When K₃ZnF₆ (P1̄, triclinic) (under biaxial strain of +1.5% in the (001) plane) is calculated with HSE03 (remark: doubtful: a missing or small moment may come from starting with too little spin, or none), the density of electronic states g(E) within roughly 0.2 eV on either side of the Fermi level is 0.643 states/eV per atom.
When Cd₃Zn₂Se₂Te₃ (Imm2, orthorhombic) (under biaxial strain of -2% in the (010) plane) is calculated with hybrid DFT (HSE06), the distance from Te to its farthest first-shell neighbor is 2.791 angstrom and the perpendicular strain ε⊥ along the (010) normal is 1.801 %.
We ran hybrid DFT (HSE06) on Hf₂Ge (I4/mcm, tetragonal) (-1% [110] uniaxial strain) and found that its computed band gap is 0.00 eV. As measured, unstrained Hf2Ge (I4/mcm) has a band gap of 0 eV (metallic, no gap).
When Ca2Cu2PAs (P-6m2) (+0.8% uniaxial strain along [1-100]) is calculated with DFT-PBEsol (remark: without LO-TO splitting), the highest phonon wavenumber at q = 0 (without LO–TO splitting) is 278 cm-1.
We ran PBEsol+DMFT on C54 titanium digermanide (Fddd, orthorhombic) (under biaxial strain of +1% in the (001) plane) and found that its largest long-lived d-shell local moment in the paramagnetic state is 0.090 Bohr magnetons, its max. instantaneous d moment is 1.639 Bohr magnetons and its mass enhancement m*/m is 1.116.
We ran DFT (r2SCAN) on YSc₃Cu₄ (P4/mmm, tetragonal) and found that its formation energy per atom is -0.26 eV per atom.
When MgBr₂ (magnesium bromide) (R3̄m, rhombohedral) is calculated with PET-MAD-S 1.6+D3(BJ) (machine-learned potential) (remark: without LO-TO splitting), the highest phonon wavenumber at q = 0 (without LO–TO splitting) is 312 cm-1.
When Y₂CoRu₃P₄ (C222, orthorhombic) is calculated with hybrid DFT (HSE06), the mean atomic volume is 14.8 Å³ per atom.
We ran DFT-PBEsol on BaZnBO₃F (P6̄, hexagonal) (under biaxial strain of +1% in the (112̄0) plane) and found that its frequency of the lowest Γ-point optical mode (negative values denote imaginary frequencies) is 106.6 cm-1, its relative permittivity εr (electronic contribution, averaged over directions) is 3.113 and its isotropically averaged refractive index n(λ → ∞) is 1.764.
When LaCaAuAg (F-43m) is calculated with DFT (r2SCAN), the formation energy per atom is -0.59 eV per atom.
When CrPt₃ (Pm3̄m, cubic) (at the lattice parameters of CrAu₃) is calculated with hybrid DFT (HSE06) (remark: without LO-TO splitting), the highest phonon wavenumber at q = 0 (without LO–TO splitting) is 142 cm-1.
We ran hybrid DFT (HSE06) on Ti₄MoWAl₆ (C2/m, monoclinic) and found that its computed band gap is 0.00 eV.